Simulation summary

Measurements on V2C (phase not stated) find a formation enthalpy of -146 kJ/mol, or -0.504 eV/atom (298 K). With GAM, we obtain for V₂C [R-3m] a formation energy of -0.07 eV per atom. With DFT (PBEsol), we obtain for MgZn3STe3 [Pm] a mean electron effective mass of 0.13 electron masses. Calculations on ordered MgS₀.₈Te₀.₂ [I-4m2] (+2.25% biaxial strain in the (001) plane) with DFT (r2SCAN) (remark: without LO-TO splitting) yield a highest zone-center phonon frequency of 373 cm⁻¹. Calculations on AgGa₂AsTe₂ [I-4m2] (on the lattice of AgIn2AsTe2) with DFT (r2SCAN) yield a mean distance to the nearest neighbour of 2.711 Å and a mean distance from the Ga site to its 4 nearest neighbours of 2.687 Å. With rSCAN, we obtain for TiRu₂In [Fm-3m] (remark: doubtful: it includes the strain energy of another functional's geometry) a formation energy of -0.43 eV per atom. Calculations on HfAu₅Al [P4/mmm] with rSCAN yield a density of states within about 0.2 eV of the Fermi level of 0.465 states/eV per atom. Calculations on ZnSnTe2 [R-3m] with r2SCAN+rVV10 yield a calculated band gap of 0.00 eV. Calculations on W₅TaAl₂ [P-4m2] with hybrid DFT (HSE06) yield a formation energy of -0.12 eV per atom. With vdW-DF3-opt1, we obtain for AgGaSnO4 [I-4] (remark: doubtful) a hole mass (harmonic mean over directions) of 2.820 m_e. With DFT-LDA, we obtain for wolframite-type InVO₄ a formation energy of -2.38 eV per atom. With DD-RSH-CAM, we obtain for CaMgBiI [R-3m] a calculated smallest direct gap of 2.627 eV. With DFT (PBEsol), we obtain for HfGe [Fm-3m] an elastic constant C44 of 24.87 GPa, a Poisson's ratio (Hill average) of 0.318, a longitudinal speed of sound in a polycrystal of 4.267 km/s, a transverse speed of sound in a polycrystal of 2.203 km/s and an elastic Debye temperature of 273.8 K. Calculations on InGaNBi [P3m1] with AM05 (remark: doubtful) yield a mean Fermi velocity of 7.292 10⁵ m/s. When SnO2 (P42/mnm) is measured, the volume is 11.91 Å³/atom (diffraction). Calculations on rutile SnO₂ with DFT (r2SCAN) yield a volume of 12.1 Å³ per atom. Calculations on Zr₃Pd₄P₄ [I-42m] with PET-OMAD-S (machine-learned potential) yield a formation energy of -0.90 eV per atom. With AM05, we obtain for Nb₂CuAl [I4/mmm] a density of states within about 0.2 eV of the Fermi level of 0.541 states/eV per atom and a mean Fermi velocity of 4.710 10⁵ m/s. Calculations on ordered HfPtSe₃.₅Te₀.₅ [P3m1] (at 8 GPa) with r2SCAN+rVV10 (remark: without LO-TO splitting) yield a highest zone-center phonon frequency of 244 cm⁻¹. Calculations on RuCuBi2O6 [R3] with DFT (PBEsol) (remark: not the ground state; doubtful: the cell's symmetry or starting geometry may have kept it from a lower structure) yield a density of states within about 0.2 eV of the Fermi level of 0.604 states/eV per atom, a spin polarisation near the Fermi level of -14.44 % and a largest spin moment on one atom of 0.645 μB. Calculations on ordered FeSn₀.₅Ge₀.₅ [P4/mmm] with r2SCAN+SOC yield a density of states within about 0.2 eV of the Fermi level of 0.375 states/eV per atom. With GFN1-xTB (tight binding), we obtain for ordered In₀.₂₅Al₀.₂₅Ga₀.₅P [Amm2] (remark: without LO-TO splitting) a highest zone-center phonon frequency of 361 cm⁻¹. With MS1, we obtain for ordered In₀.₂Al₀.₈Sb₀.₆As₀.₄ [I-4m2] a formation energy of -0.30 eV per atom. With MACE-MPA-0 (machine-learned potential), we obtain for V₂CrMoPt₈ [Fmmm] (remark: not the ground state) a formation energy of -0.42 eV per atom. Calculations on W₂HfMoS₈ [P3m1] with rVV10 yield a volume of 19.5 Å³ per atom. With DFT (r2SCAN), we obtain for MgTe [P42/mnm] (remark: without LO-TO splitting) a highest zone-center phonon frequency of 277 cm⁻¹.